First-principles data

formula	symmetry	case	theory	calculated Eg^dir [eV]	lab value
ordered Mo0.25W0.75S0.5Se1.5	-	nanosheet	HSE06@PBE	2.046	-
ordered In0.5Al0.5P	P-4m2	+2% uniaxial strain along [001], other dimensions held	PBEsol	1.525	In0.5Al0.5P (alloy, F-43m): smallest direct gap = 2.69 eV (film, 5 K)
Sn4S5Se3	Cm	-	PBEsol	0.440	SnS1.25Se0.75 (alloy, P-3m1): optical gap = 1.71 eV (300 K, piezoreflectance)
Rb2AgInF6	Fm-3m	-	GW (G0W0@PBEsol)	4.375	-
KAlZr2O6	Amm2	-	r2SCAN0	5.958	-
KAlMo2O8	P-3m1	-	HSE06@PBE	5.746	-
MgTe	P6_3mc	-	PBEsol	2.384	MgTe (zincblende, F-43m): band gap = 3.4 eV (direct, low temperature)
ordered ZnIn0.5Al1.5O4	R-3m	+3.6% shear strain between [1-100] and [0001]	PBEsol	2.858	-
HfSi5N8	I-4	-1.6% uniaxial strain along [001]	PBE0@PBE	5.576	-
Cs2PdC2	P-3m1	-	GW (G0W0@PBE)	2.433	-
In3Al2Sb5	Imm2	-	PBE0@PBE	1.425	-
ordered Hf0.5Zr0.5O2	P-4m2	+1.5% biaxial strain in the (100) plane	GW (G0W0@PBE)	5.946	-
LiBaBi	P-6m2	-	PBEsol	0.298	-
ordered In0.5Ga1.5O3	Cm	+3.6% biaxial strain in the (100) plane	HSE06@PBE	2.884	In0.5Ga1.5O3 (alloy, monoclinic beta-Ga2O3 type (dominant), C2/m): band gap = 4.55 eV (film)
Ge2ZrSiO6	Pmm2	on the lattice of Ge2ZrTiO6	PBEsol	2.249	-
Cs6OCl4	R-3c	-1% biaxial strain in the (0001) plane	HSE06@PBE	3.377	-
ordered In0.5Al0.5N	P3m1	+2% biaxial strain in the (0001) plane, other dimensions held	PBE+D3(BJ)	0.927	In0.5Al0.5N (alloy, wurtzite, P63mc): optical gap = 2.56 eV (film, sputtered on sapphire, degenerate n-type 10^20-10^21 cm-3, Burstein-Moss shifted)
In2GeSiO7	Cm	-	PBE	2.566	-
Se	P3_121	+3% biaxial strain in the (0001) plane	r2SCAN+D3(BJ)	1.515	unstrained Se (P3221): smallest direct gap = 1.95 eV (at an unstated temperature)
Sc3InAl2N6	Cm	+0.75% biaxial strain in the (001) plane	LDA	1.134	-
Au8O3S	P-42m	+0.8% biaxial strain in the (001) plane	r2SCAN+rVV10	0.757	-
Si2As2O	Cmc2_1	on the lattice of Si2P2O	HSE06@PBE	1.438	-
HfZr2O6	P-3m1	at 2 GPa	optB86b-vdW	3.699	-
zinc-blende InP	-	-	GW (G0W0@PBE)	1.036	band gap = 1.35 eV (300 K)